At the PBE level, ordered Ga0.5Al0.5N (100) (Pmn21) (thickness t = 4.8 Å) shows an electron affinity of 3.89 eV.
According to r²SCAN, Ru2Si2Y (100) (I4/mmm) (thickness t = 8.3 Å) (remark: doubtful: the average over energy may be far from the value at the Fermi level itself, and can even change the other way) has an electronic density of states near the Fermi level (within about 0.2 eV) of 0.690 states/eV per atom.
Experiment gives In (I4/mmm) a volume of 25.49 Å³/atom (diffraction). According to r²SCAN, bcc In has an atomic volume of 26.6 Å³/atom.
According to PBE, the (11-20) surface of CdSnSb2 (R3m) (9.4 Å film) has a mean distance to the closest neighbouring atom of 2.817 Å, a distance between the top and bottom atomic planes of the slab of 8.141 Å and a shortest interatomic distance of 2.762 Å.
At the PBE level, ordered Al2P0.5Sb0.5Bi (I-42m) (remark: doubtful) shows an electron band mass of 0.26 m_e.
At the PBE level, the V_{Tl}⁰ defect in ITl (I4/mmm) (+1% biaxial (001) strain, 32-atom supercell, I-rich conditions) (remark: doubtful) shows an E_form of 0.26 eV.
According to PBEsol, Ge2N4Sn (P21/m) (remark: doubtful) has a hole effective mass (harmonic mean over directions) of 4.479 m_e.
At the SevenNet-0 (machine-learned potential) level, the V_{Mg}⁰ defect in ordered MgIn0.5Ga1.5O4 (R-3m) (28-atom supercell, elemental reference states) shows an E_form of 8.31 eV.
According to MACE-MPA-0+D3(BJ) (machine-learned potential), AsLi6O8P (Pm) has an atomic volume of 10.1 Å³/atom.
At the SevenNet-0 (machine-learned potential) level, the N_{C} defect in tetragonal C2La (I4/mmm) (substitution level 1/16) shows an energy of substitution of -1.33 eV.
At the PBEsol level, HfNbO8W2 (Pmmm) shows an atomic volume of 11.6 Å³/atom.
According to optB86b-vdW, ordered W0.75Mo0.25Te2 (Pm) has an electronic density of states near the Fermi level (within about 0.4 eV) of 0.317 states/eV per atom.
At the r²SCAN level, the Sn_{P} defect (next to 3 Al and 1 In) in ordered In0.25Al0.75P0.5As0.5 (Pm) (biaxial strain: +2.4%, strain plane: (001) ({0001} in the hexagonal basis), doping level: 1 in 8) (remark: doubtful) shows a M_tot per cell of 1 Bohr magnetons.
At the PET-OMat-S (machine-learned potential) level, the Bi_{Sb}⁰ defect in Ag2BiLi4Sb (P4/nmm) (32-atom supercell, elemental reference states) shows an E_form of 0.35 eV.
At the PBEsol level, β-NaFeO2-type MgN2Si (100) (thickness t = 10.6 Å) shows an E_vac − E_VBM of 4.84 eV.
In the lab, Mg0.5Zn0.5O (alloy) shows a band gap of 4.5 eV (film). At the LDA level, the (001) surface of MgZnO2 (I41/amd) (6.4 Å film) shows a theoretical band gap Eg of 1.54 eV.
At the PBEsol level, the Zr_{Ca} defect in CaPt5 (P6/mmm) (substitution level 1/6) (remark: doubtful) shows an energy of substitution of 0.27 eV.
At the PBE level, the Li_{i}⁰ defect in GeO6Si2 (C2) (36-atom supercell, elemental reference states) (remark: doubtful: it includes the strain energy of another functional's geometry) shows an E_form of 0.06 eV.
At the r²SCAN level, ZnInAl3 (P-1) (remark: doubtful: it includes the strain energy of another functional's geometry) shows a formation enthalpy of 0.14 eV atom⁻¹.
According to PBEsol, an atomically thin sheet of Cl6NiTi (R3) (1 ML) (remark: doubtful) has a hole effective mass (harmonic mean over directions) of 3.679 m_e.
At the PBEsol level, the (110) surface of rock-salt LaSb (Fm-3m) (4.6 Å film) shows a mean distance to the closest neighbouring atom of 3.065 Å, a distance between the top and bottom atomic planes of the slab of 2.261 Å and a shortest interatomic distance of 3.065 Å.
According to PBE+D3(BJ), the As_{Se} defect in BiSbSeTe2 (R3m) (substitution level 1/7) has an energy of substitution of 1.17 eV.
At the PET-MAD-S 1.6 (machine-learned potential) level, the V_{S}⁰ defect in CdLu2S4 (I41/amd) (28-atom supercell, elemental reference states) shows an E_form of 3.85 eV.
At the PBE0@PBE level, the (100) surface of YNbO4 (P21) (10.4 Å film) shows an electron affinity of 2.89 eV.
According to PBEsol, CoFe2 (100) (Fmmm) (thickness t = 7.0 Å) has a magnetization M of 2.36 Bohr magnetons per atom.
At the EAM (force field) level, NiPd (R-3m) shows an atomic volume of 13.2 Å³/atom.
According to LAK, Mg2Pb (P-3m1) has an electronic density of states near the Fermi level (within about 0.4 eV) of 0.357 states/eV per atom.
At the LDA level, Sc2AlGaO6 (R3) (remark: doubtful: it includes the strain energy of another functional's geometry) shows an energy relative to the composition-weighted average of ScAlO3 and ScGaO3 in their R32 forms of -2.947 meV/atom.
At the WC level, an atomically thin sheet of ClFe2P shows an electronic density of states near the Fermi level (within about 0.4 eV) of 0.725 states/eV per atom and a spin polarization near the Fermi level of -12.67 %.
According to PBEsol, rutile O2V (100) (thickness t = 9.1 Å) has an electronic density of states near the Fermi level (within about 0.2 eV) of 0.420 states/eV per atom, a spin polarization near the Fermi level of 87.76 % and a maximum spin magnetic moment on a single atom of 1.340 Bohr magnetons.
At the r²SCAN level, the In_{Ge} defect (site 2 of 2) in C3Ge2Si3Sn2 (R3m) (with 25% indium) shows an electronic density of states near the Fermi level (within about 0.4 eV) of 0.100 states/eV per atom.
Measurements on the (110) surface of GaP (F-43m) find an electron affinity of 3.74 eV ((110) face, photoemission ionisation energy less the band gap). At the PBEsol+D3(BJ) level, the (110) surface of zinc-blende GaP (F-43m) (7.8 Å film) shows an electron affinity of 4.10 eV.